Computed values

Within PBE, TiCoSi (100) [Pnma] (12.1-Å-thick slab) is found to have a work function Φ of 4.80 eV. Experiment gives ZnO (wurtzite, P63mc) a work function of 4.5 eV (nominal, varies with doping and surface). Within PBEsol, B1 zinc oxide (110) (9.0-Å-thick slab) is found to have a work function Φ of 5.19 eV. Within r2SCAN, SrPd2BiP (110) [I4mm] (8.9-Å-thick slab) (remark: doubtful: the cells may differ in a second way, such as a distortion that only some of them made, so their differences needn't come from the stated change) is found to have a work function Φ of 3.63 eV. A sheet of Mo2Re2SeS7 was studied in PBEsol (remark: doubtful), where its work function Φ equals 4.38 eV. A neutral sulfur vacancy (VS) (next to 3 Cu) in a sheet of CuAl2S4 (supercell of 28 atoms) was studied in PBEsol (remark: doubtful), where its work function Φ equals 6.26 eV. Within LDA, a (110) thin film of copper (about 10 Å thick, with rhodium in place of the outermost copper) is found to have a work function Φ of 4.96 eV. NbSiC2 (11-20) [R3m] (8.0-Å-thick slab) was studied in PBEsol, where its work function Φ equals 4.04 eV. PtCoOSe (11-20) [R3m] (9.2-Å-thick slab) was studied in PBEsol, where its work function Φ equals 5.15 eV. Experimentally, the (110) surface of NiAl (Pm-3m) has a work function of 4.81 eV (CsCl structure (B2), (110) face, photoemission low-energy cutoff). Within PBE, B2 nickel monoaluminide (110) (10.2-Å-thick slab) is found to have a work function Φ of 4.75 eV. The (100) surface of TiGeSb [P4/nmm] (9.2 Å film) was studied in PBEsol, where its work function Φ equals 4.30 eV. Within PBEsol, CrFe4 (100) [C2/m] (5.7-Å-thick slab) is found to have a work function Φ of 4.14 eV. Within r2SCAN, Hf3Zr2N5 (010) [Immm] (9.0-Å-thick slab) is found to have a work function Φ of 2.08 eV.